Simulation summary

Crystal & Space group & Theory & Result & observed \\
\hline
CoCuPt & P4/nmm, #129 & r²SCAN & magnetization 0.67 T; spin polarisation P(EF) -43 % & - \\
Ge4La2Pt3Rh & P-4m2, #115 & r²SCAN & magnetization 0.035 T; spin polarisation P(EF) 8 % & - \\
Ba5In6 & P-6m2 & r²SCAN & magnetization 0.024 T; spin polarisation P(EF) -20 % & - \\
Al2CoFeHf2Pt2 & P-4m2, #115 & r²SCAN & magnetization 0.16 T; spin polarisation P(EF) 36 % & - \\
Br6PuSr & R-3, #148 & r2SCAN+U & magnetization 0.16 T & - \\
Ba4Fe3MoO12 & P4/mmm, #123 & r2SCAN+U & magnetization 0.18 T & - \\
Li2Ni(CO3)2·4H2O & P21/c, #14 & r2SCAN+U+rVV10 & magnetization 0.13 T & - \\
CeFe9Si4 & I4/mcm, #140 & r²SCAN & magnetization 1.27 T; spin polarisation P(EF) -14 % & saturation moment per atom 0.4071 μB (tetragonal, ordered NaZn13-derived, 10 K, SQUID magnetometry at 7 T) \\
Mn2Na3Se6Zr & C2/m, #12 & r²SCAN & magnetization 0.39 T; spin polarisation P(EF) 100 % & - \\
F10KRa4 & I4/m, #87 & r²SCAN & magnetization 0.036 T; spin polarisation P(EF) -99 % & - \\
C28H26Mn2N4O10 & P-1, #2 & r2SCAN+rVV10 & magnetization 0.18 T & - \\
Pu2O(PO4)2 & C2221 & r2SCAN+U & magnetization 0.47 T & - \\
CoF6Li2Ni & R3, #146 & r2SCAN+U & magnetization 0.11 T & - \\
K2Np3O14Se2 & P-1, #2 & r2SCAN+U & magnetization 0.033 T & - \\
O5SrTiV & C2/c, #15 & r2SCAN+U & magnetization 0.11 T & - \\
FeGa2MnPd4 & P4/mmm, #123 & r²SCAN & magnetization 0.80 T; spin polarisation P(EF) -13 % & - \\